Calculated properties

At the revTPSS level, cubic Ca2ScSbO6 [Fm-3m, #225] shows a volume of 13 Å³ per atom.
At the PBEsol level, a (100)-oriented tetragonal MgLaPd2Al surface [P4/nmm, #129] (12.8 Å film) shows a calculated band gap of 0.0 eV.
At the r2SCAN level, tetragonal Sr2CuFeO3S [P4/nmm, #129] shows a lattice constant a of 3.900 Å, a lattice constant c of 15.61 Å, a density of 5.240 g/cm³, a mean distance to the nearest neighbour of 2.194 Å and a shortest distance between two atoms of 1.896 Å. Experimentally, it has a = 3.902, c = 15.644 Å (300 K, synchrotron powder X-ray diffraction).
At the PBEsol level, Hf substituting for Zr in Zr2Fe3Si [P63/mmc] (8.33% Hf) shows a density of states within about 0.4 eV of the Fermi level of 0.697 states/eV per atom, a spin polarisation near the Fermi level of -13.31 %, a net spin moment of the cell of 23.15 μB and a largest spin moment on one atom of 1.555 μB.
At the HSE06 level, triclinic Cs2Ti2Te3Se [P1, #1] shows a density of 4.080 g/cm³, a mean distance to the nearest neighbour of 2.903 Å, a lattice constant a of 6.338 Å, a lattice constant b of 8.008 Å, a lattice constant c of 8.042 Å and a mean distance from Te to its 2 nearest neighbours of 2.669 Å.
According to PBEsol, Sr3Hg2Sn2 [Immm] has a density of states within about 0.4 eV of the Fermi level of 0.495 states/eV per atom.
At the r2SCAN level, orthorhombic LiAgMn2Zr2S8 [Imm2, #44] (remark: not the ground state) shows a volume of 21 Å³ per atom.
According to LDA, a 2D form of monoclinic AuI [C2/m, #12] (2 layers) has an electron affinity of 3.3 eV.
At the HSE06 level, the (110) surface of Sc4AsSe4 [I4/m] (12.0 Å film) shows a density of states within about 0.2 eV of the Fermi level of 0.232 states/eV per atom.
According to r2SCAN+SOC, a (110)-oriented monoclinic Ca3Pd4Bi2 surface [C2/m, #12] (8.4 Å film) has a work function of 3.5 eV.
At the r2SCAN+D3(BJ) level, a (100)-oriented tetragonal Ba4Sr4Ca5 surface [I4/m, #87] (14.8 Å film) shows a work function of 2.3 eV.
According to LDA, trigonal BiGaTeO6 [P312, #149] has a mean electron effective mass of 0.48 electron masses.
According to r2SCAN+SOC, the (10-10) surface of Ti3Ir2Ge3 [P-62m] (12.2 Å film) has a work function of 4.6 eV.
At the HSE06+D3(BJ) level, I substituting for Se in HfTaS2Se2 [P-3m1] (1 in 8) shows a density of states within about 0.4 eV of the Fermi level of 0.249 states/eV per atom.
According to HLE16, a (010)-oriented orthorhombic In2AlNP2 surface [Imm2, #44] (5.9 Å film) has an electron affinity of 5.1 eV.
According to PBEsol, a (110) film of LaIn (about 14 Å thick) has a lattice constant a of 3.891 Å, a lattice constant b of 5.503 Å, a mean distance to the nearest neighbour of 3.354 Å and a height between the outermost atoms of 11.27 Å.
At the TM level, tetragonal PtNiAl2 [I-4m2, #119] shows a density of states within about 0.4 eV of the Fermi level of 0.271 states/eV per atom.
At the r2SCAN level, tetragonal Pt4Ag5 [I4/mmm, #139] shows a volume of 16 Å³ per atom.
At the PET-OMat-S (machine-learned potential) level, Ru5Ir3AgCu [P3m1] shows a shear modulus (Hill average) of 113.3 GPa, a Young's modulus (Hill average) of 294.3 GPa, an elastic constant C11 of 454.7 GPa, an elastic constant C12 of 164.5 GPa, an elastic constant C13 of 144.0 GPa and an elastic constant C33 of 386.5 GPa.
According to r2SCAN, Mg substituting for Li (site 2 of 2) in Li2CaPbCl6 [R3] (1 in 8) has a net spin moment of the cell of 1 μB and a largest spin moment on one atom of 0.355 μB.
At the HSE12s level, a neutral vacancy on the O sublattice (next to 1 Se) in monoclinic CaH4SeO6 [C2/c, #15] (24-atom cell) shows a calculated widest gap near the Fermi level of 5.828 eV and a calculated gap between filled and empty levels of 5.828 eV.
At the HSE06+D3(BJ) level, a 2D form of tetragonal Ni5SiSe2 [I4/mmm, #139] (3 layers) shows a density of states within about 0.2 eV of the Fermi level of 0.390 states/eV per atom.
According to PBEsol+SOC, a neutral vacancy on the Cd sublattice (site 2 of 4) in monoclinic MgCd2S3 [Cm, #8] (36-atom cell) (remark: doubtful: the moment doesn't fit the electron count, so bands are partly filled on this k-mesh) has a net spin moment of the cell of 1.743 μB, a largest spin moment on one atom of 0.198 μB and a largest orbital moment on one atom, in size of 0.003 μB.
At the r2SCAN level, a (001)-oriented cubic SiSn surface [I2_13, #199] (7.1 Å film, hydrogen-capped) shows a surface energy relative to the bulk and H2 molecules of -0.006 J/m².